Simulation summary

* strontium bismuth niobium oxide (Sr2BiNbO6) [#25]: DFT-PBE (remark: doubtful) directionally averaged hole effective mass (harmonic mean) 1.147 mₑ
* titanium niobium nitride (Ti2NbN3) [#71], +0.75% biaxial strain in the (001) plane: DFT-r2SCAN unit-cell edge length a 3.051 angstrom, cell length b 4.336 angstrom, unit-cell edge length c 9.106 angstrom, density ρ 6.359 g/cc, nearest-neighbor distance averaged over all atoms 2.127 angstrom, shortest bond length from Nb to its first coordination sphere 2.168 angstrom
* löllingite (iron diarsenide), on the lattice of RuAs2: PET-MAD-S 1.6 (machine-learned potential) bulk modulus K 97 GPa
* SnCO4 [#150]: DFT-r2SCAN ΔH_f -0.80 eV per atom
* TiGeO4 [#113]: DFT-r2SCAN computed direct gap E_g,dir 1.968 eV
* CdZn5O6 [P3m1], -1.5% biaxial strain in the (0001) plane: DFT-PBE out-of-plane strain ε_⊥ for the (0001) orientation 1.336 %
* scandium indium nitride (ScInN2) [#123], -1.5% uniaxial strain along [001]: DFT-PBEsol (remark: without LO-TO splitting) ω_max(Γ) 536 1/cm
* Co6ZrSiGe5 [#183], at 2.5 GPa: DFT-PBEsol volume strain ε_V -1.226 %
* Ta2W3 [Fmmm], +2.4% biaxial strain in the (010) plane: DFT-PBEsol volume per atom 16.7 A^3/atom
* Mg2AuAg [Fm-3m], +3% biaxial strain in the (111) plane, other dimensions held: PET-OMAD-S (machine-learned potential) strain energy per atom 16.88 meV/atom, average of the two in-plane principal stresses (tension taken as positive) 4.816 GPa
* scandium lutetium aluminum oxide (ScLu2AlO6) [#146]: DFT-PBE density ρ 7.391 g/cc, nearest-neighbor distance averaged over all atoms 2.012 angstrom, unit-cell edge length a 5.371 angstrom, unit-cell edge length c 13.97 angstrom, Lu-site bond length averaged over the 6 nearest neighbours 2.240 angstrom
* magnesium germanium nitride [#156], +3% biaxial strain in the (0001) plane: DFT-r2SCAN strain energy per atom 21.01 meV/atom, average of the two in-plane principal stresses (tension taken as positive) 8.836 GPa
* Al7P2As5 [#160], +1% biaxial strain in the (0001) plane, other dimensions held: DFT (LDA) (remark: doubtful) average electron effective mass 0.37 mₑ
* Sn2SSe [#156]: DFT-PBEsol density ρ 5.496 g/cc, nearest-neighbor distance averaged over all atoms 2.760 angstrom, unit-cell edge length a 3.955 angstrom, unit-cell edge length c 7.772 angstrom, Sn-site bond length averaged over the 6 nearest neighbours 3.014 angstrom
* 4H-silicon carbide, -0.75% biaxial strain in the (0001) plane: Vashishta (force field) strain energy per atom 1.634 meV/atom, average of the two in-plane principal stresses (tension taken as positive) -3.491 GPa
* LaTaO4 [I-4m2]: RPBE (remark: doubtful: it includes the strain energy of another functional's geometry) ΔH_f -3.01 eV per atom
* alpha-gallium, -1.5% biaxial strain in the (001) plane: DFT-PBEsol unit-cell edge length a 4.431 angstrom, cell length b 7.532 angstrom, unit-cell edge length c 4.563 angstrom, density ρ 6.082 g/cc, nearest-neighbor distance averaged over all atoms 2.472 angstrom, shortest bond length from Ga to its first coordination sphere 2.472 angstrom; vs lab value: Ga (Cmce): a = 4.511, b = 7.645, c = 4.517 Å (diffraction, on the paper's own axes); unstrained Ga (Cmce): density = 5.93 g/cm³ (293 K)
* GaB2N2P [#156]: GLLB-SC directionally averaged hole effective mass (harmonic mean) 0.388 mₑ
* BiPO4 [Cmcm]: LAK ΔH_f -2.19 eV per atom; vs lab value: BiPO4 (monoclinic, P21/c): formation enthalpy = -1173 kJ/mol
* ScInGaN3 [P3m1], +2.25% uniaxial strain along [1-100], other dimensions held: DFT-PBEsol computed E_g 0.75 eV
* AgAu2Sn intermetallic [#160], on the lattice of AgCu2Sn: DFT-PBE computed E_g 0.00 eV
* sodium niobium nitride (NaNbN2) [#166], +3% biaxial strain in the (0001) plane: DFT-r2SCAN average electron effective mass 0.74 mₑ
* WSi3O8 [#5], +2% uniaxial strain along [001]: DFT-PBE computed E_g 1.24 eV
* pyrophanite (MnTiO3) [R-3]: rev-vdW-DF2+U (remark: doubtful) directionally averaged hole effective mass (harmonic mean) 2.848 mₑ